Calculated properties

Formula & Space group & Case & Functional & Electron affinity [eV] & lab value \\
\hline
rock-salt NaCl & No. 225 & (110) surface plane, 5.9 Å film & PBEsol & 1.96 & NaCl (Fm-3m): electron affinity 0.8 eV (published photoelectric threshold minus luminescence-excitation gap) \\
rock-salt SnSe & No. 225 & (001) surface plane, 14.9 Å film & MS2 & 3.89 & SnSe (orthorhombic (GeS-type, Pnma)): electron affinity 4.03 eV ((100) face, photoemission plus optical absorption) \\
MgTe & - & (10-10) film, about 7 Å thick, with S for the outermost Te & PBEsol+D4 & 3.97 & - \\
α-Al2O3 & R-3c & (10-11) surface, 9.9 Å film & PBEsol & 3.56 & Al2O3 (amorphous): electron affinity 3 eV \\